Crystal; Symmetry; Case; Theory; Remark; Result; experimental value
Li6Hf2O7; C2/c; uniaxial strain ε = +2.4% along [100]; DFT (PBE); -; electron effective mass 0.85 m_e; -
Na2KVF6; Fm-3m; -; SevenNet-0 (machine-learned potential); -; lowest optical phonon frequency at Γ (imaginary shown as negative) -137.3 cm-1; -
AgAl; P-6m2; +0.8% equibiaxial strain in (0001); EAM (force field); doubtful: it relaxed to a cell whose proportions differ from the given one's by over 8%; cell volume per atom 17 Å³/atom; unstrained AgAl (R-3m): volume 17.18 Å³/atom (diffraction)
cotunnite-type CaH2; -; -; DFT (PBEsol); -; cell volume per atom 11 Å³/atom; volume 12.23 Å³/atom (293 K, diffraction)
Cs2AgTaS4; Fddd; -; HSE06@PBE; -; calculated energy gap 3.7 eV; -
Mg6O5S; P2/m; -2.25% uniaxial strain along [010], other dimensions held; DFT (PBEsol); -; "energy difference ΔE with respect to the unstrained lattice 5.201 meV atom⁻¹; uniaxial stress (+ tensile, − compressive) -6.789 GPa"; -
gray tin (Sn); -; -; DFT (PBE); without LO-TO splitting; highest Γ-point phonon frequency 174 cm-1; Sn (diamond cubic (alpha-Sn), Fd-3m): highest zone-centre phonon 198 cm⁻¹ (film, 300 K, Raman spectroscopy)
Ta2GeTe; Imm2; -3% equibiaxial strain in (010); DFT (PBE); -; cell volume per atom 19 Å³/atom; -
In5N2P3; Cm; -3% biaxial strain in the (11-20) plane, other dimensions held; DFT (PBEsol); -; "density of states within about 0.2 eV of the Fermi energy 0.081 states/eV per atom; energy difference ΔE with respect to the unstrained lattice 24.54 meV atom⁻¹; ⟨σ∥⟩ (tension positive) -6.615 GPa"; -
zinc-blende AlP; -; +3% biaxial strain parallel to (111), zero out-of-plane strain; HSE06@PBE; -; calculated lowest direct band-gap energy E_dir 3.418 eV; unstrained AlP (F-43m): smallest direct gap 3.55 eV (300 K)
PbSn4; I-4m2; -; r2SCAN meta-GGA; doubtful; density of states within about 0.2 eV of the Fermi energy 0.087 states/eV per atom; -
TiTaMoCo9; P4mm; -; DFT (PBEsol); -; cell volume per atom 11 Å³/atom; -
ordered Zr0.5Ti0.5Si; Pmmm; under 4 GPa; DFT (PBEsol); doubtful: the k-mesh, or the interpolation on it, may be too coarse; "density of states within about 0.2 eV of the Fermi energy 0.500 states/eV per atom; Fermi-surface average of vF 4.882 10⁵ m/s"; -
Fe9Cu3C5; P-62m; -; DFT (PBE); -; net spin moment 0.7 μB per atom; -
Mo3Ir; Pmm2; -; DFT-LDA; -; "density of states within about 0.2 eV of the Fermi energy 1.034 states/eV per atom; Fermi-surface average of vF 3.661 10⁵ m/s"; -
AlB3N4; Imm2; under 6 GPa; PBE+D3(BJ); doubtful; reciprocal of the direction-averaged inverse hole effective mass 1.111 m_e; -
Sr2PbTiO6; P4/mmm; -; r2SCAN meta-GGA; -; cell volume per atom 14 Å³/atom; -
Pt2In; P6_3/mmc; under 20 GPa; r2SCAN meta-GGA; -; "lattice parameter a 4.438 Å; c lattice constant 5.486 Å; mass per unit volume 17.93 g/cm^3; nearest-neighbor distance averaged over all atoms 2.622 Å; ⟨d⟩ from the In site to its 3 NNs 2.562 Å"; -
In2GaAl3N6; Cm; -; MACE-MPA-0 (machine-learned potential); -; cell volume per atom 12 Å³/atom; -
SrIn2SbP; P6_3mc; uniaxial strain ε = +0.5% along [0001]; DFT (PBE); -; "lattice parameter a 4.381 Å; c lattice constant 18.71 Å; mass per unit volume 5.019 g/cm^3; nearest-neighbor distance averaged over all atoms 2.866 Å; shortest Sb–neighbor distance in the first coordination shell 2.846 Å; largest Sb–ligand distance in the first coordination shell 2.846 Å"; -
GeBi2Te4; -; nanosheet, +1.6% in-plane uniaxial strain perpendicular to the shortest lattice vector; DFT (PBE); -; "energy difference ΔE with respect to the unstrained lattice 1.286 meV atom⁻¹; uniaxial membrane stress (negative in compression) 1.212 N/m; reciprocal of the direction-averaged inverse hole effective mass 0.674 m_e"; -
YCd4PO4; P4/mmm; -; DFT (PBE); without LO-TO splitting; highest Γ-point phonon frequency 446 cm-1; -
HfSiO4; F-43m; -; DFT (PBEsol); -; cell volume per atom 23 Å³/atom; HfSiO4 (I41/amd): volume 10.73 Å³/atom (diffraction)
GaAl2N2Sb; P2_1; -; vdW-DF-cx; doubtful: it includes the strain energy of another functional's geometry; formation enthalpy -0.6 eV/atom; -
PbSnZr2O6; R3m; -; HSE06@PBE; -; calculated energy gap 3.7 eV; -
Ni6Ge2Si; P-6; -; DFT (PBEsol); -; formation enthalpy -0.4 eV/atom; -
ordered Cd0.8Zn0.2Se; Imm2; -; DFT (PBE); -; cell volume per atom 28 Å³/atom; -
Ga2GeSiO7; Cm; -; SevenNet-0 (machine-learned potential); -; formation enthalpy -2.0 eV/atom; -
Sr2TiRuO6; P4/mbm; +1% equibiaxial strain in (001); DFT (PBE); -; "lattice parameter a 5.606 Å; c lattice constant 7.925 Å; mass per unit volume 5.603 g/cm^3; nearest-neighbor distance averaged over all atoms 2.109 Å; shortest Ru–neighbor distance in the first coordination shell 2.008 Å; largest Ru–ligand distance in the first coordination shell 2.012 Å"; -
Sb2S3; R-3m; -; PBE+D3(BJ); -; lowest optical phonon frequency at Γ (imaginary shown as negative) 56.33 cm-1; -
Nb5P6; P6_3/mcm; -; DFT (PBEsol); -; formation enthalpy -0.7 eV/atom; -
WC-type MoN; P-6m2; -1% equibiaxial strain in (10-10); DFT (PBE); -; cell volume per atom 10 Å³/atom; unstrained MoN (P63mc): volume 10.01 Å³/atom (diffraction)